Computed values

AuInTe2 (P1, No. 1), +1.6% biaxial strain in the (001) plane / DSH / theoretical band-gap energy: 1.60 eV
RbTlI2O6 (Pm, No. 6), on the lattice of KRbI2O6 / PBEsol (remark: without LO-TO splitting) / maximum zone-center phonon frequency (no LO-TO splitting): 760 1/cm
LiCo2Ge (I4/mmm, No. 139) / HISS / theoretical band-gap energy: 0.00 eV
Ge3InGaTe6 (R3m, No. 160) / HSE06 (remark: doubtful: it includes the strain energy of another functional's geometry) / formation energy from the elements: -0.16 eV per atom
Ti2TaMo3 (Cmmm, No. 65), +2% uniaxial strain along [100] / LDA / average DOS within approximately ±0.2 eV of the Fermi level: 1.308 states/eV per atom / strain energy: 2.006 meV/atom / tension-positive uniaxial stress: 2.377 GPa
TiCuCoAl (F-43m, No. 216), on the lattice of TiIrCoAl / r2SCAN (remark: without LO-TO splitting) / maximum zone-center phonon frequency (no LO-TO splitting): 298 1/cm
CoNiAgCu (Pmm2, No. 25) / PBEsol+SOC / theoretical band-gap energy: 0.00 eV
KZnAs (P63/mmc) / r2SCANh / atomic volume: 26.1 Å³/atom [lab value: volume 26.43 Å³/atom (diffraction)]